BaMgIn3, slab model of the (100) surface, about 7 Å thick, with Ga for the outermost In; DFT (PBEsol); density of states N(E) averaged over approximately E_F ± 0.2 eV 0.648 states/eV per atom
Zr4TaN4 in I4/m, (001) surface, 6.9 Å film; HISS; E_vac − E_F 2.98 eV
beta-CsBiS2, (001) slab, 10.8 Å film; PBEsol+D3(BJ) (remark: doubtful: it includes the strain energy of another functional's geometry); E_surf 0.44 J/m2
HCuTlSO5 in P21/m, neutral O vacancy (site 1 of 4), 36-atom cell; AM05; theoretical widest DOS gap near the Fermi level E_F 2.321 eV; theoretical occupied-unoccupied gap 0.352 eV
LaIrZn in P-6m2, (11-20) slab, 8.6 Å film; PET-OMat-S (machine-learned potential); E_surf 0.82 J/m2
TaPd3 in Pmmn, (001) slab, 4.8 Å film; EAM (force field); E_surf 1.32 J/m2
rock-salt ThN in Fm-3m, (001) slab, 15.4 Å film; DFT (r2SCAN); E_vac − E_F 2.31 eV [lab value: ThN (Fm-3m): work function = 3.1 eV]
Ru2NiCuAl4 in Cm; DFT (r2SCAN); density of states N(E) averaged over approximately E_F ± 0.4 eV 0.324 states/eV per atom
In2BiSe2S2 in Imma; SevenNet-0 (machine-learned potential); heat of formation -0.44 eV/atom
CsHg2InTe4 in I222, neutral native Hg interstitial (Hg_i), 32-atom cell, from the pure elements; optPBE-vdW (remark: doubtful: it includes the strain energy of another functional's geometry); formation energy -0.09 eV
Zr8In4AlGa3 in I4/mmm; DFT (PBEsol); average volume per atom 19.8 Å³ per atom
NaNiO2 in Pmmn, (100) slab, 5.6 Å film; hybrid DFT (HSE06); ionization potential (IP) 5.07 eV
Fe5Ir in Cmmm, (010) slab, 13.0 Å film; DFT (r2SCAN); E_surf 2.57 J/m2
Mo2As3 in C2/m; DFT (r2SCAN); a-axis length 13.41 angstrom; unit-cell edge length b 3.275 angstrom; cell length c 9.664 angstrom; density 7.936 g cm⁻³; mean NN distance 2.509 angstrom; conventional unit-cell parameter β 124.7 deg [lab value: b = 3.235, c = 9.643 Å (quoted from ICSD 43184, on the paper's own axes)]
InCu3O2 in Cmce; hybrid DFT (HSE06); theoretical energy band gap 0.15 eV
Y3CuAl3 in P-1, substitutional Ga on the Al site (GaAl) (next to 2 Al), 1 in 12; DFT (r2SCAN); density of states N(E) averaged over approximately E_F ± 0.4 eV 0.721 states/eV per atom
MgScPt in Pnma; PET-MAD-S 1.6 (machine-learned potential) (remark: without LO-TO splitting); ω_max(Γ) 297 cm-1
HfTi7N4 in Imm2, neutral N vacancy (site 2 of 3), 36-atom cell; DFT (r2SCAN); density of states N(E) averaged over approximately E_F ± 0.4 eV 0.527 states/eV per atom
WMoAl2N4 in P3m1, substitutional P on the N site (PN) (next to 4 Al), 1 in 16; PBEsol0 (remark: doubtful); theoretical widest DOS gap near the Fermi level E_F 0.836 eV; theoretical occupied-unoccupied gap 0.836 eV
Sc3InGaN5 in Imm2, (010) slab, 9.0 Å film; MS0; ionization potential (IP) 4.08 eV
Sr2GaNbO6 in I4/m, (100) slab, 5.5 Å film; DFT (PBEsol); electron affinity 1.53 eV
RhPdBi4 in P4/mmm; r2SCAN-L; average volume per atom 26.1 Å³ per atom
Cr3Si-type V3Pt, substitutional Cu on the Pt site (Cu_Pt), 1 in 8; r2SCAN-L; density of states N(E) averaged over approximately E_F ± 0.4 eV 1.222 states/eV per atom
FeSn, slab model of the (10-11) surface, about 8 Å thick, with In for the outermost Sn; hybrid DFT (HSE06); theoretical energy band gap 0.00 eV
TiZrSeO5 in Pm; HSE06+D3(BJ); magnetic moment per atom 0.00 μB/atom
Sr2Pt2InSn3 in Cm; PET-MAD-S 1.6 (machine-learned potential); modulus of rigidity (Hill average) 25.00 GPa; VRH Young's modulus 65.24 GPa; VRH Poisson's ratio 0.305; longitudinal wave speed c_L in a polycrystal 3.224 km s⁻¹; polycrystalline shear wave velocity 1.708 km s⁻¹; Debye temperature from elastic constants 194.1 K
Sr2Pd4SnGe3 in P-4m2; PET-OMAD-S (machine-learned potential); average volume per atom 20.1 Å³ per atom
KLiCdO2 in C2/m; BLYP; heat of formation -1.50 eV/atom
Be6SeS5 in P31m; r2SCAN+D3(BJ); heat of formation -1.08 eV/atom
K2BF6 in Cm, (010) slab, 7.8 Å film; DFT (PBEsol); E_vac − E_F 7.23 eV
Cu2Cr3AsS8 in R-3m, neutral Cr-site vacancy (VCr), 28-atom cell; DFT (r2SCAN); density of states N(E) averaged over approximately E_F ± 0.4 eV 0.416 states/eV per atom; spin polarisation in the vicinity of the Fermi level 27.82 %; total magnetization of the cell 10.45 μ_B; largest local magnetic moment (spin contribution) 2.767 μ_B
RhPd in P3m1, (11-20) slab, 5.4 Å film; r2SCAN+SOC; E_vac − E_F 4.88 eV